Computed values

crystal  space group  system  method  remark  result  experiment
indium(II) selenide (InSe)  -  atomically thin sheet, two monolayers stacked with a 180° twist, selenium over hollow sites  PBE+D3  -  ionization energy 5.60 eV  -
manganese monophosphide (MnP)  #62  -  WC  doubtful: it includes the strain energy of another functional's geometry  formation energy -0.73 eV per atom  formation enthalpy -27 kcal/mol (298 K)
BaSrPt2AsP  P3m1  1 + 1 superlattice  PET-OMat-S (machine-learned potential)  -  formation energy -1.01 eV per atom  -
BaAuBi  P63/mmc  -  RPBE  -  calculated band gap 0.00 eV  -
Cr₂Se₂Te  -  atomically thin sheet, 180°-twisted bilayer, Te-on-Cr stacking  HSE06  -  largest spin moment on one atom 3.355 μB  -
ordered Ga₀.₅Al₀.₂₅In₀.₂₅As₀.₅Sb₀.₅  #6  SL with (m, n) = (2, 2)  PBEsol  -  formation energy -0.19 eV per atom  -
3C-elemental silver  -  -  PET-OMat-S (machine-learned potential)  -  volume 17.9 Å³ per atom  volume 17.06 Å³/atom (diffraction)
ordered GeS₁.₅Se₀.₅  #156  -  optB88-vdW  -  volume 21.2 Å³ per atom  -
lanthanum lutetium oxide (LaLuO₃)  #156  -  MACE-MPA-0 (machine-learned potential)  -  volume 14.7 Å³ per atom  -
SnIn₅AgCu  #99  SL with (m, n) = (2, 2)  r2SCAN  -  calculated band gap 0.00 eV  -
ordered Cd₀.₅Zn₀.₅O  #123  -  WC  -  calculated band gap 0.00 eV  -
ordered GeS₀.₅Se₀.₅  #26  -  rVV10  -  formation energy -0.34 eV per atom  -
In₂Al₂As₂BiSb  #25  SL with (m, n) = (1, 1)  BLYP+D3(BJ)  -  volume 29.5 Å³ per atom  -
W4Se7S  Cm  -  LDA  -  calculated band gap 0.83 eV  -
Nb₂TaHfC₄  #187  SL with (m, n) = (1, 1)  LDA  -  density of states within about 0.4 eV of the Fermi level 0.324 states/eV per atom  -
zirconium(IV) sulfide (ZrS₂)  -  atomically thin sheet  HSE06  -  electron affinity 5.15 eV  -
molybdenum(IV) sulfide (MoS₂)  -  atomically thin sheet, 180°-twisted bilayer, S-on-Mo stacking  HSEsol  -  calculated band gap 1.79 eV  -
ordered In₀.₅Al₀.₅P₀.₅As₀.₅  #6  -  MS2  -  electron effective mass 0.11 electron masses  -
InS  -  sheet, two layers, parallel, S over In  HSE06@PBE  -  calculated smallest direct gap 2.133 eV  -
ordered Hf₀.₂₅Ti₀.₂₅Zr₀.₅N  #187  SL with (m, n) = (3, 3)  r2SCAN  -  density of states within about 0.4 eV of the Fermi level 0.271 states/eV per atom  -
SnZrSrBaO₆  #99  SL with (m, n) = (1, 1)  rigid-ion Morse (force field)  -  bulk modulus 167 GPa  -
SnVSe₄  #164  -  PBE+D3(BJ)  -  density of states within about 0.4 eV of the Fermi level 0.498 states/eV per atom; spin polarisation near the Fermi level 67.04 %; largest spin moment on one atom 1.283 μB  -
RuZrPb₂O₆  #160  -  PBE  -  magnetic moment 0.20 μB per atom  -
SnSSe  -  atomically thin sheet, 180°-twisted bilayer, Se-on-Sn stacking  LDA  -  calculated smallest direct gap 0.956 eV  -
tungsten disulphide (WS₂)  #194  -  PBEsol0  -  calculated band gap 2.10 eV  band gap 1.4 eV (bulk, indirect)
ordered TaNbCTe₀.₅S₀.₅  #25  SL with (m, n) = (1, 1)  rVV10  -  calculated band gap 0.00 eV  -
BiSbSeTe₂  -  atomically thin sheet, parallel bilayer, Te-on-Bi stacking  GLLB-SC  -  calculated smallest direct gap 0.871 eV  -
ordered In₀.₅Ga₀.₅S₀.₅Te₀.₅  -  atomically thin sheet  HSE06  -  calculated smallest direct gap 2.357 eV  -
tantalum(IV) sulfide (TaS₂)  -  atomically thin sheet, 180°-twisted bilayer, S-on-Ta stacking  LDA  -  work function 6.19 eV  -
TaInSeS  Pmm2  1 + 1 superlattice  PBEsol  -  density of states within about 0.4 eV of the Fermi level 0.362 states/eV per atom  -
ZrSSe  -  sheet, two layers, parallel, Se over Zr  PBE+D3(BJ)  -  lattice constant a 3.692 Å; mean distance to the nearest neighbour 2.598 Å; height between the outermost atoms 9.111 Å; spacing of the two layers' centres 6.064 Å  -
MnSnNP  P3m1  -  PBE  -  calculated band gap 0.00 eV  -